Simulation summary

formula	symmetry	case	method	remark	result	lab value
In4SiS3	Fmmm	-	r²SCAN+D4	-	volume 21.5 Å³ per atom	-
Au4CuIn	F-43m	-	MACE-MPA-0 (machine-learned potential)	-	formation energy 0.12 eV per atom	-
trigonal Mo₂WTaC₄	P3m1	(0001) plane strained biaxially by +1%	revTPSS	-	calculated band gap 0.00 eV	-
tetragonal Rh₃W	I4/mmm	-	PBEsol	-	formation energy -0.25 eV per atom	-
tetragonal MoSrPO₂	P4/mmm	under 12 GPa pressure	PBEsol+DMFT	-	largest lasting moment of a d shell in the paramagnet 0.140 μB; largest instantaneous moment of a d shell 1.701 μB; mass enhancement of the quasiparticles 1.131	-
Ba2Lu2O5	P4/mmm	at 20 GPa	r2SCAN	-	calculated smallest direct gap 2.702 eV	-
trigonal ScIn₂N₃	P3m1	-	LDA	-	mean electron effective mass 0.14 electron masses	-
θ-Al2Cu	I4/mcm	-2.25% uniaxial strain along [100], other dimensions held	HSE06	-	energy relative to the unstrained cell 4.623 meV/atom; uniaxial stress, positive in tension -4.372 GPa	-
cubic CO₂	Pa3̄	-	r2SCAN	doubtful: it includes the strain energy of another functional's geometry	energy relative to the P42/mnm structure -7.89 meV/atom	-
monoclinic GaAlCu₂Te₄	Pc	-	HSE06	-	calculated smallest direct gap 1.522 eV	GaAlCu2Te4 (alloy, I-42d): band gap 1.45 eV (nanostructure)
triclinic InAs₇O₁₂	P1	-	TASK	-	calculated smallest direct gap 3.315 eV	-
monoclinic Ge₃Sn₄	C2/m	-	r2SCAN	-	calculated band gap 0.00 eV	-
triclinic C₂₆H₂₆Br₂N₂S₃	P1̄	-	HISS+SOC	-	mean electron effective mass 1.73 electron masses	-
tetragonal Mo₇Mn	P4/mmm	ε_biax = +1.6% in the (100) plane, all other strains zero	PBEsol	-	net magnetic moment 0.21 μB per atom	-
cubic Ti₂MgO₄	Fd3̄m	uniaxial [111] strain of +1.2%	PET-OMAD-S (machine-learned potential)	-	volume 10.7 Å³ per atom	-
VZrPtSe6	P3m1	-	rev-vdW-DF2	-	volume 22.1 Å³ per atom	-